{"compound": "MgCN2", "space_group": "R-3m", "method": "hybrid DFT (HSE06)", "a [Å]": 3.270, "unit-cell parameter c [Å]": 14.10, "ρ [g/cc]": 2.454, "⟨dNN⟩ [Å]": 1.466, "shortest Mg–neighbor distance in the first coordination shell [Å]": 2.200, "maximum distance from Mg to its first-shell neighbors [Å]": 2.200, "measured": "a = 3.273, c = 14.128 Å (powder X-ray diffraction)"}
{"compound": "CuNb", "space_group": "P4/mmm", "method": "AM05+SOC", "D(E) averaged from about 0.2 eV below to about 0.2 eV above EF [states/eV per atom]": 0.847}
{"compound": "Ru4ZrMg", "space_group": "F-43m", "system": "on the lattice of MgZrFe4", "method": "hybrid DFT (HSE06)", "calculated bandgap energy [eV]": 0.00}
{"compound": "Bi2AsN", "space_group": "P4/mmm", "system": "on the lattice of Y2AsN", "method": "hybrid DFT (HSE06)", "D(E) averaged from about 0.2 eV below to about 0.2 eV above EF [states/eV per atom]": 0.193, "mean Fermi speed [10⁵ m/s]": 6.142}
{"compound": "ZnPd6Mo", "space_group": "P4/mmm", "method": "hybrid DFT (HSE06)", "remark": "without LO-TO splitting", "highest Γ-point phonon frequency [1/cm]": 228}
{"compound": "ZrAl3-type Pd3In", "space_group": "I4/mmm", "system": "+2% uniaxial strain along [001]", "method": "DFT (PBEsol)", "D(E) averaged from about 0.2 eV below to about 0.2 eV above EF [states/eV per atom]": 0.483, "strain energy per atom [meV atom⁻¹]": 1.420, "uniaxial stress (tension positive) [GPa]": 1.471}
{"compound": "Sn6STe5", "space_group": "P-3m1", "system": "on the lattice of Pb6STe5", "method": "DFT (r2SCAN)", "⟨dNN⟩ [Å]": 3.203, "mean Sn-site bond distance (CN = 6) [Å]": 3.222}
{"compound": "rhombohedral GaLaO3", "method": "HSE12s", "calculated minimum direct band gap [eV]": 6.015, "measured": "GaLaO3 (Pnma): band gap 4.4 eV"}
{"compound": "SrGeN2", "space_group": "I-42d", "method": "AM05", "remark": "doubtful: it includes the strain energy of another functional's geometry", "E_form [eV atom⁻¹]": -0.59}
{"compound": "AlIn3SbN3", "space_group": "Pmm2", "method": "HSE12+SOC", "remark": "doubtful", "D(E) averaged from about 0.2 eV below to about 0.2 eV above EF [states/eV per atom]": 0.090}
{"compound": "W3Ti2TaC3", "space_group": "P3m1", "method": "DFT (PBEsol)", "remark": "without LO-TO splitting", "highest Γ-point phonon frequency [1/cm]": 697}
{"compound": "Sr3SSe2", "space_group": "Immm", "method": "HISS", "calculated bandgap energy [eV]": 3.52}
{"compound": "AlAgNi2", "space_group": "Fmmm", "method": "SevenNet-0 (machine-learned potential)", "highest Gamma-point phonon wavenumber of the calculated cell [1/cm]": 310.4}
{"compound": "CuAu-type InCuS2", "method": "DFT (LDA)", "V/N [A^3/atom]": 20.4, "measured": "InCuS2 (I-42d): volume 21.22 Å³/atom (diffraction)"}
{"compound": "MoGe", "space_group": "P2_13", "method": "DFT (LDA)", "D(E) averaged from about 0.2 eV below to about 0.2 eV above EF [states/eV per atom]": 0.723}
{"compound": "CaIn2PbCl6", "space_group": "R3", "method": "DFT (r2SCAN)", "conduction-band effective mass [m0]": 1.30}
{"compound": "AgScS2", "space_group": "P-3m1", "method": "DFT (PBEsol)", "min. optical phonon freq. at Γ (imag. as negative) [1/cm]": 52.18}
{"compound": "AlPt5", "space_group": "P4/mmm", "method": "DFT (PBEsol)", "D(E) averaged from about 0.2 eV below to about 0.2 eV above EF [states/eV per atom]": 1.129, "modulus of rigidity (Hill average) [GPa]": 71.24, "E_VRH [GPa]": 195.7, "C11 [GPa]": 395.3, "C12 [GPa]": 153.8, "C13 [GPa]": 224.0}
{"compound": "ordered In0.75Ga0.25Te0.5Se0.5", "space_group": "R3m", "method": "PBE0+SOC", "calculated bandgap energy [eV]": 0.92}
{"compound": "Sn4CdSe5", "space_group": "I4/m", "method": "DFT (PBEsol)", "bulk modulus K [GPa]": 56}
{"compound": "Ga3Al2P2N3", "space_group": "R3m", "method": "DFT (r2SCAN)", "D(E) averaged from about 0.2 eV below to about 0.2 eV above EF [states/eV per atom]": 0.063}
{"compound": "Pt6AgSb", "space_group": "Fm-3m", "method": "DFT (PBEsol)", "E_form [eV atom⁻¹]": -0.11}
{"compound": "Cu2IrMg6", "space_group": "P-3m1", "method": "PET-OMAD-S (machine-learned potential)", "modulus of rigidity (Hill average) [GPa]": 18.22, "E_VRH [GPa]": 49.77, "C11 [GPa]": 124.8, "C12 [GPa]": 48.10, "C13 [GPa]": 23.18, "C33 [GPa]": 120.3}
{"compound": "ordered AlP0.4As0.2Sb0.4", "space_group": "I-4m2", "method": "mBEEF", "calculated bandgap energy [eV]": 1.32}